{"formula": "RuAl2", "sg": "Fddd", "case": "Bi substituting for Al, 1 in 16", "xc": "hybrid DFT (HSE06)", "calculated widest gap near the Fermi level [eV]": 0.519, "calculated gap between filled and empty levels [eV]": 0.000, "measured": "undoped RuAl2 (Fddd): band gap = 0.3 eV (polycrystal, 95% dense, Arrhenius fit of resistivity above 500 K)"}
{"formula": "Sc₄AsTe₄", "sg": "#12", "xc": "hybrid DFT (HSE06)", "density of states within about 0.4 eV of the Fermi level [states/eV per atom]": 0.282}
{"formula": "CoPt", "sg": "P-1", "xc": "PBEsol+DMFT", "largest lasting moment of a d shell in the paramagnet [μB]": 1.210, "largest instantaneous moment of a d shell [μB]": 1.777, "mass enhancement of the quasiparticles": 2.654}
{"formula": "Sn5Ge3P8", "sg": "Cm", "xc": "r2SCAN+D3(BJ)", "energy of mixing from GeP and SnP in the R-3m structure [meV/atom]": 25.48}
{"formula": "B₄NP₂As", "sg": "#8", "case": "point defect Si_{B} (next to 3 As and 1 P), sublattice concentration 1/16", "xc": "DFT (r2SCAN)", "substitution energy [eV]": 3.12}
{"formula": "MgAgCu2", "sg": "I4/mmm", "case": "(100) surface, 9.6 Å film", "xc": "DFT (r2SCAN)", "remark": "doubtful: the k-mesh, or the interpolation on it, may be too coarse", "work function [eV]": 3.91}
{"formula": "MgCuP (112̄0) surface", "sg": "#186", "case": "d_slab = 11.8 Å", "xc": "hybrid DFT (HSE06)", "remark": "doubtful: the cells may differ in a second way, such as a distortion that only some of them made, so their differences needn't come from the stated change", "calculated smallest direct gap [eV]": 1.345}
{"formula": "ordered Zr₀.₂₅Ti₁.₇₅C", "sg": "#6", "case": "point defect v_{C}⁰ (site 3 of 3), 36-atom simulation cell, with respect to the elemental phases", "xc": "r2SCAN+D3(BJ)-ATM", "defect formation energy [eV]": 3.28}
{"formula": "Hf₃Ti₃GeSi₂", "sg": "#157", "xc": "DFT-PBEsol", "density of states within about 0.4 eV of the Fermi level [states/eV per atom]": 0.671}
{"formula": "SnPt2O6", "case": "sheet", "xc": "revTPSS", "ionization potential [eV]": 7.03}
{"formula": "Y₅Ru₂Ga", "sg": "#69", "case": "point defect Zn_{Ga}, sublattice concentration 1/4", "xc": "HSE12s", "density of states within about 0.4 eV of the Fermi level [states/eV per atom]": 0.610}
{"formula": "NaLiH6Si4O12", "sg": "Cc", "xc": "DFT-PBEsol", "hole mass (harmonic mean over directions) [m_e]": 7.386, "shear modulus (Hill average) [GPa]": 28.06, "Young's modulus (Hill average) [GPa]": 68.42, "highest zone-centre vibration of the computed cell [cm⁻¹]": 3466, "energy of mixing from NaH3Si2O6 and LiH3Si2O6 in the Fdd2 structure [meV/atom]": 0.087, "Poisson's ratio (Hill average)": 0.219}